Calculated properties

## ScSi2NbO8 in I-4m2, -1.2% (110) biaxial strain
r2SCAN results
lattice parameter along the a axis: 6.501 Å
length of lattice vector c: 5.850 Å
volumetric mass density: 4.327 g/cc
avg. NN distance r_NN: 1.693 Å
smallest first-neighbour distance of scandium: 2.101 Å
longest Sc–X distance (X = first-shell neighbor): 2.275 Å

## Ga3PAs2 in Imm2
PBEsol results
lattice parameter along the a axis: 3.952 Å
b: 11.85 Å
length of lattice vector c: 5.579 Å
volumetric mass density: 4.960 g/cc
avg. NN distance r_NN: 2.388 Å

## SrZn2Sb2 in P-3m1, 1 GPa
PBEsol results
lattice parameter along the a axis: 4.455 Å
length of lattice vector c: 7.544 Å
volumetric mass density: 5.915 g/cc
avg. NN distance r_NN: 2.793 Å
smallest first-neighbour distance of strontium: 3.276 Å
longest Sr–X distance (X = first-shell neighbor): 3.276 Å
measured: SrZn2Sb2 (P-3m1) at ambient pressure: a = 4.503, c = 7.721 Å (polycrystal)

## LuFeCrO4 in R3m, +1.2% uniaxial strain along [0001]
PBE results
lattice parameter along the a axis: 3.427 Å
length of lattice vector c: 25.48 Å
volumetric mass density: 6.666 g/cc
avg. NN distance r_NN: 2.023 Å
smallest first-neighbour distance of oxygen: 1.980 Å
longest O–X distance (X = first-shell neighbor): 2.058 Å